Calculated properties

1. Zr2TiCo2Si3 in Cmc21, -1% biaxial strain in the (001) plane: DFT (PBEsol) average volume per atom 14.3 Å³ per atom
2. Rh8Ru in I4/mmm, under biaxial strain of -2% in the (001) plane: PET-OMAD-S (machine-learned potential) average volume per atom 13.1 Å³ per atom
3. PtCo4Ti3 in R-3m: EAM (force field) average volume per atom 13.7 Å³ per atom
4. CuPdHf in I4mm, under biaxial strain of -0.5% in the (110) plane: HISS average volume per atom 15.9 Å³ per atom
5. α-GeS: rev-vdW-DF2 average volume per atom 20.9 Å³ per atom [expt.: volume = 20.54 Å³/atom (diffraction)]
6. Ga2Ni4La3 in C2/m, under biaxial strain of +1.6% in the (100) plane: MACE-MPA-0 (machine-learned potential) average volume per atom 20.1 Å³ per atom [expt.: unstrained Ga2Ni4La3 (C2/m): volume = 19.89 Å³/atom (diffraction)]
7. Ti3C2 in R-3m, external pressure of 5 GPa: PET-MAD-S 1.6 (machine-learned potential) average volume per atom 11.8 Å³ per atom
8. SiMnSe4 in C2/m, -0.5% biaxial strain in the (100) plane: rVV10 average volume per atom 21.5 Å³ per atom
9. Nb3TaAsP3 in Cm, external pressure of 15 GPa: DFT (PBEsol) average volume per atom 14.9 Å³ per atom
10. In3Cu4Ni4Pd in P3m1: hybrid DFT (HSE06) average volume per atom 13.8 Å³ per atom
11. PAt3 in R-3: HSE06+D3(BJ) average volume per atom 36.8 Å³ per atom
12. RuCa4O6 in R-3c: MACE-MPA-0 (machine-learned potential) average volume per atom 13.1 Å³ per atom
13. BiTiBaNaO6 in F-43m, under biaxial strain of +1% in the (001) plane: DFT (r2SCAN) average volume per atom 13.5 Å³ per atom
14. Ir2SrB2 in Fddd, under biaxial strain of +1.5% in the (001) plane: PET-OMAD-S (machine-learned potential) average volume per atom 15.2 Å³ per atom [expt.: unstrained Ir2SrB2 (Fddd): volume = 15.19 Å³/atom (diffraction)]
15. Pt4ScBa3 in P4/mmm: DFT (PBEsol) average volume per atom 23.8 Å³ per atom
16. Sn3PbTe4 in Pm-3m: MS1 average volume per atom 32.1 Å³ per atom